First-principles data

As measured, unstrained InGaZnO4 (phase not stated) has a band gap of 3.4 eV.
Q: What does vdW-DF-cx give for InGaZnO₄ (R3m, #160) (under biaxial strain of +2.4% in the (0001) plane, other dimensions fixed)?
A: The calculated band gap is 0.97 eV.

Task: estimate the LDA result for YLuO₃ (R3̄c, #167).
Answer: directionally averaged hole effective mass (harmonic mean) 0.758 m_e

Experiment gives unstrained SrSnO3 (Pnma) a band gap of 4.1 eV.
Q: What does HSE06@PBE give for SrSnO₃ (P4/mbm, #127) (biaxial ε∥ = -1.5%, (001) plane)?
A: The calculated band gap is 3.12 eV.

Experimentally, PdTe2 (Cd(OH)2 (C6) type, P-3m1) has a density of 8.3 g/cm³ (single crystal, X-ray density).
Task: estimate the rev-vdW-DF2 result for PdTe₂ (P6₃/mmc, #194).
Answer: D_calc 7.787 g/cm³, average nearest-neighbour interatomic distance 2.734 Å, lattice constant a 3.875 Å, c 11.86 Å and d_min(Pd–any atom) 2.734 Å

Task: estimate the PBEsol result for K₃Mo₂O₇I (P6₃/mmc, #194) (using the K₃Mo₂O₇Br cell parameters) (remark: without LO-TO splitting).
Answer: highest Γ-point phonon frequency 953 cm-1

Q: What does SCAN give for Ti₄CoNi₃Si₄ (Pm, #6) (under biaxial strain of +2% in the (001) plane, other dimensions fixed)?
A: The DOS near EF (about ±0.4 eV) is 0.606 states/eV per atom.

Task: estimate the PBE result for GaAl3P2As2 (Pmm2).
Answer: calculated Eg^dir 1.476 eV

Task: estimate the PBEsol result for Na₃LiS₄ (P3̄m1, #164) (remark: doubtful).
Answer: static relative permittivity 10.3

Task: estimate the r2SCAN result for Sr3TiCr2O9 (P-3m1).
Answer: largest atomic spin magnetic moment 2.650 μB

When Mo0.25W0.75S2 (alloy, P63/mmc) is measured, the optical gap is 1.9 eV (1 layer, reflectance contrast at room temperature).
Task: estimate the LDA result for W₃MoS₈ (Imm2, #44) (-4.5% uniaxial deformation along [100]).
Answer: calculated band gap 0.81 eV

Task: estimate the PW91 result for Ag₂NiSn (Pm, #6) (biaxial ε∥ = +1.5%, (001) plane).
Answer: DOS near EF (about ±0.2 eV) 0.485 states/eV per atom, E_strain 2.763 meV atom⁻¹ and average in-plane normal stress (+ tensile, − compressive) 1.585 GPa

Q: What does PET-OMAD-S (machine-learned potential) give for InGaAl₂Sb₄ (Pmm2, #25)?
A: The softest optical mode frequency at q = 0 (negative if unstable) is 41.14 cm-1.

Task: estimate the SevenNet-0 (machine-learned potential) result for Ti3Nb2Cr3N8 (Pm) (+3.6% biaxial strain in the (010) plane, other dimensions held).
Answer: E_strain 24.51 meV atom⁻¹ and average in-plane normal stress (+ tensile, − compressive) 11.42 GPa

Task: estimate the SevenNet-l3i5 (machine-learned potential) result for RuFe (Cmmm, #65).
Answer: E_form 0.15 eV atom⁻¹

Q: What does PBE give for Ir9Co2Zn6B5 (Pmm2)?
A: The largest atomic spin magnetic moment is 0.230 μB.

Task: estimate the MACE-MPA-0 (machine-learned potential) result for TiSi₂TaC₄ (P3m1, #156).
Answer: average volume per atom 12.1 A^3/atom